First-principles data

Compound & Space group & System & Functional & Remark & Result & experiment \\
\hline
Ti3Os2Cd2 intermetallic & I4/mmm & - & DFT (r2SCAN) & - & K_0 136 GPa & - \\
Bi3Mn2SbSeS7 & P21/m & - & r²SCAN+rVV10 & - & modulus of rigidity (G) 21 GPa; modulus of elasticity 55 GPa & - \\
Ba2SrAl2As2P2 & C2/c & - & DFT (r2SCAN) & - & mean atomic volume 27.7 Å³/atom & - \\
La31SnO32Se8S16 & Cm & - & DFT (r2SCAN) & - & mean atomic volume 20.5 Å³/atom & - \\
titanium iron silicide Ti2FeSi2 & C2/m & - & DFT (r2SCAN) & - & formation enthalpy -0.65 eV/atom & - \\
NaGeTaO5 & C2/c & - & SCAN & - & mean atomic volume 12.7 Å³/atom & volume = 12.88 Å³/atom (295 K, diffraction) \\
MgAl3As3Te & Pmc21 & - & DFT (r2SCAN) & - & formation enthalpy -0.67 eV/atom & - \\
NiSnP2S6 & R3 & (10-17) surface & r²SCAN+rVV10 & - & E_surf 0.19 J m-2 & - \\
ruthenium tantalum oxide RuTaO4 & P-421m & - & DFT (r2SCAN) & - & mean atomic volume 11.2 Å³/atom & - \\
Ni5SiO7 & R3m & - & r²SCAN+U & - & K_0 203 GPa & - \\
actinium cobalt silicide AcCoSi & P213 & (110) surface & DFT (r2SCAN) & on (110), next to Ac and Co & r2SCAN dissociative adsorption energy of CH4 (adjacent fragments) -0.55 eV & - \\
NaCa3GeSe3 & I-43m & - & DFT (r2SCAN) & - & magnetic moment 0.00 Bohr magnetons per atom & - \\
zirconium technetium carbide Zr2Tc2C3 & C2/m & - & PBE0 & - & magnetic moment 0.00 Bohr magnetons per atom & - \\
PtZr8P4Se8 & R-3m & - & DFT (r2SCAN) & - & K_0 77 GPa & - \\
cesium zirconium nitride CsZr9N12 & C2/m & - & r²SCAN+rVV10 & - & calculated E_gap 0.00 eV & - \\
CrTc9As19Te & Pm & (101) surface & RPBE & - & RPBE-calculated hydrogen adsorption energy ΔE_H* 0.06 eV; OH adsorption energy (RPBE) -0.28 eV; difference in adsorption energy (H minus OH) calculated with the RPBE functional 0.34 eV & - \\
Ba4ZnInNb2O12 & P4/mmm & (102) surface & DFT (r2SCAN) & - & E_surf 1.01 J m-2 & - \\
CaMnCrO4 & Pc & - & r²SCAN+U & - & crystallographic density D_x 4.78 g/cm^3; decomposition energy ΔE_d (compound minus competing phases) 31 meV atom⁻¹ & - \\
tungsten pentoxide (W2O5) & C2/c & (331) surface & DFT (r2SCAN) & - & E_surf 1.21 J m-2 & - \\
PaIrSn intermetallic & F-43m & (111) surface & DFT (r2SCAN) & may be polar & E_surf 1.58 J m-2 & - \\
cobalt germanide Co3Ge4 & C2/m & - & DFT (r2SCAN) & - & magnetic moment 0.00 Bohr magnetons per atom & - \\
strontium iridium vanadium oxide Sr2IrVO6 & I4/m & (001) surface & r²SCAN+U & may be polar & E_surf 1.29 J m-2 & - \\
ordered TiGe0.25Si1.75 & I212121 & (211) surface & DFT (r2SCAN) & - & E_surf 1.86 J m-2 & - \\
Al3AsS3 & Pc & - & HSE06 with spin-orbit coupling where it matters, at 300 K & - & HSE06 hole DOS mass 5.20 m_e & - \\